When rhombohedral SrRuPb2O6 [R-3, No. 148] is calculated with HISS, the calculated band gap is 0.00 eV.

When orthorhombic HfTi2Zr6Ag3 [Cmmm, No. 65] is calculated with DFT-r2SCAN, the density of states within about 0.4 eV of the Fermi level is 0.835 states/eV per atom, the highest zone-centre vibration of the computed cell is 225.4 cm⁻¹ and the energy of mixing from HfZr2Ag and TiZr2Ag in the P4/mmm structure is 6.043 meV/atom.

When rhombohedral ordered CdS0.5Te0.5 [R-3m, No. 166] (at 2 GPa) is calculated with r2SCAN+rVV10, the density of states within about 0.2 eV of the Fermi level is 0.195 states/eV per atom and the mean Fermi velocity is 4.781 10⁵ m/s.

When VInF3 [Pm-3m] is calculated with rMS-RPBEl, the electron effective mass is 0.43 m_e.

We ran DFT-r2SCAN on tetragonal Bi2Te3 [I4_1md, No. 109] (remark: doubtful: it relaxed to a cell whose proportions differ from the given one's by over 8%) and found that its formation energy is -0.03 eV/atom. In experiments on Bi2Te3 (R-3m), the formation enthalpy is -77.4 kJ/mol (298 K).

When SiC [P42/mnm] (-1.6% biaxial strain in the (001) plane) is calculated with GFN1-xTB (tight binding), the volume is 11.6 Å³/atom. When unstrained SiC (R3m) is measured, the volume is 10.36 Å³/atom (diffraction).

When ScRhCuAu [Pmmm] is calculated with PET-MAD-S 1.6 (machine-learned potential), the shear modulus (Hill average) is 69.90 GPa, the Young's modulus (Hill average) is 180.8 GPa, the Poisson's ratio (Hill average) is 0.294, the longitudinal speed of sound in a polycrystal is 4.639 km/s, the transverse speed of sound in a polycrystal is 2.507 km/s and the elastic Debye temperature is 336.0 K.

When cubic ordered Cs0.5Rb0.5Cd0.5Zn0.5F3 [F-43m, No. 216] is calculated with DFT-HSE06, the highest zone-centre vibration of the computed cell is 466.5 cm⁻¹ and the energy of mixing from Rb2CdZnF6 and Cs2CdZnF6 in the Fm-3m structure is 2.375 meV/atom.

When monoclinic MgGe4Se5 [C2/m, No. 12] is calculated with PBE0, the calculated band gap is 1.32 eV.

When Hf2W3Mn [R-3m] is calculated with DFT-HSE06, the calculated band gap is 0.00 eV.

When cubic Tl2PtF6 [Fm-3m, No. 225] is calculated with DFT-HSE06, the volume is 18.9 Å³/atom.

We ran DFT-PBEsol on tetragonal LaNi2Ge2 [I4/mmm, No. 139] (remark: without LO-TO splitting) and found that its highest zone-center phonon is 244 cm-1.